Computed values

InGa₅Sb₆ (R3), (0001)-plane biaxial strain: -2% by r²SCAN → V/N 28.8 Å³/atom
AgCu2Pt (P-6m2) by GGA-PBEsol → V/N 13.8 Å³/atom
TiSi₂C₃ (I-4m2), uniaxially strained by +0.75% along [001] by r2SCAN0 → computed smallest direct gap 2.590 eV
In₄S₅Te (C2/m) by HSE → computed energy gap 0.22 eV
Al₄P₃Sb (Amm2), uniaxially strained by +2% along [100] by GGA-PBEsol → V/N 22.6 Å³/atom
BaAuSn (Imm2) by r²SCAN → bulk resistivity at room temperature 58.6 μΩ-cm
tetradymite Bi₂Te₂S, uniaxially strained by -2% along [11-20] by DFT-LDA (remark: without LO-TO splitting) → highest-frequency Γ mode without LO–TO splitting 200 1/cm
TaPd₅ (C2/m) by optB86b-vdW (remark: doubtful: it includes the strain energy of another functional's geometry) → heat of formation -0.40 eV atom⁻¹
GaAl₃N₄ (R3m), (0001)-plane biaxial strain: -1% by CHGNet 0.3.0+D3(BJ) (machine-learned potential) → energy difference ΔE with respect to the unstrained lattice 2.526 meV per atom, avg. in-plane stress (+ = tension) -4.054 GPa
β-GaSe, 1 GPa by rev-vdW-DF2 (remark: without LO-TO splitting) → highest-frequency Γ mode without LO–TO splitting 303 1/cm; vs expt.: GaSe (hexagonal layered (beta), P63/mmc) at ambient pressure: highest zone-centre phonon = 306.4 cm⁻¹ (single crystal, Raman scattering)
AlGa3P4 (P3m1), +5.4% shear strain between [0001] and [1-100] by PET-MAD-S 1.6+D3(BJ) (machine-learned potential) → energy difference ΔE with respect to the unstrained lattice 7.639 meV per atom, shear component of the stress tensor 2.252 GPa
Pt₂MgGa (P4/mmm), using the Pt₂AgGa cell parameters by mBEEF → density of electronic states g(E) within roughly 0.2 eV on either side of the Fermi level 0.219 states/eV per atom
antimonselite (Sb₂Se₃), uniaxially strained by +1% along [001] by r2SCAN+D3(BJ) (remark: without LO-TO splitting) → highest-frequency Γ mode without LO–TO splitting 232 1/cm; vs expt.: unstrained Sb2Se3 (orthorhombic Pbnm, Pnma): highest zone-centre phonon = 213.3 cm⁻¹ (single crystal, Raman spectroscopy)
Li₂TlGaSe₄ (I-4) by GGA-PBEsol → heat of formation -0.74 eV atom⁻¹
CsRbLi2Br2Cl2 (Amm2) by PET-OMat-S (machine-learned potential) → highest Γ-point phonon frequency of the simulation cell 332.2 1/cm
T′-phase La₂CuO₄, (001)-plane biaxial strain: +2% by GGA-PBEsol → V/N 14.4 Å³/atom; vs expt.: unstrained La2CuO4 (Cmce): volume = 13.63 Å³/atom (diffraction)
AuBiOTe (Cmme) by GGA-PBEsol → density of electronic states g(E) within roughly 0.2 eV on either side of the Fermi level 0.025 states/eV per atom
Sc₃As₂S (P-3m1) by TM → density of electronic states g(E) within roughly 0.2 eV on either side of the Fermi level 0.296 states/eV per atom
MgCdTe2 (Pmc21) by HSEsol → computed energy gap 2.35 eV
chalcopyrite MgSiP2 (I-42d), -1.5% uniaxial strain along [001] by PET-MAD-S 1.6 (machine-learned potential) → V/N 20.9 Å³/atom; vs expt.: unstrained MgSiP2 (I-42d): volume = 20.65 Å³/atom (diffraction)
CaZn₃O₄ (Amm2) by r2SCAN+D3(BJ) (remark: doubtful) → hole effective mass (harmonic mean over directions) 0.839 m0
Zr6WPt (I4/mmm) by vdW-DF-cx → density of electronic states g(E) within roughly 0.2 eV on either side of the Fermi level 1.100 states/eV per atom
Li₂SnN₂ (P-3m1) by r2SCAN0 → computed energy gap 4.25 eV
Ca4Mg4SnGe3 (I4mm) by HSE → Voigt–Reuss–Hill shear modulus 36.07 GPa, Young's modulus (Voigt–Reuss–Hill average) 85.99 GPa, highest Γ-point phonon frequency of the simulation cell 305.2 1/cm, excess enthalpy over a mechanical mixture of P4/nmm CaMgSn and P4/nmm CaMgGe 10.86 meV per atom, polycrystalline Poisson's ratio ν (Hill average) 0.192, longitudinal sound velocity v_l (polycrystalline) 5.342 km s⁻¹
Zr3PtSe8 (P-3m1) by r2SCAN+rVV10 (remark: doubtful: it includes the strain energy of another functional's geometry) → heat of formation -1.29 eV atom⁻¹
CoIrPt₄ (C2/m) by HSE → computed energy gap 0.00 eV
Ge₄S₂SeTe (Cm), 1 GPa by WC (remark: doubtful: the gap is so narrow that the bands may be crossed or inverted) → computed energy gap 0.13 eV
KNbO3 (R-3) by GGA-PBEsol → computed smallest direct gap 4.038 eV
ZnZrIrNi (F-43m), using the MgZrIrNi cell parameters by r²SCAN (remark: doubtful) → spin polarization P close to the Fermi level -19.40 %, maximum spin magnetic moment on a single atom 0.343 Bohr magnetons
Sc₅N₄ (R-3m) by r2SCAN+D3(BJ) (remark: without LO-TO splitting) → highest-frequency Γ mode without LO–TO splitting 616 1/cm
In₂B₃As₂Sb₃ (Imm2) by PET-MAD-S 1.6 (machine-learned potential) → bulk modulus B 73 GPa
Zr₂PtAl₃ (Cmmm) by GGA-PBEsol → Debye temperature (elastic) 388.9 K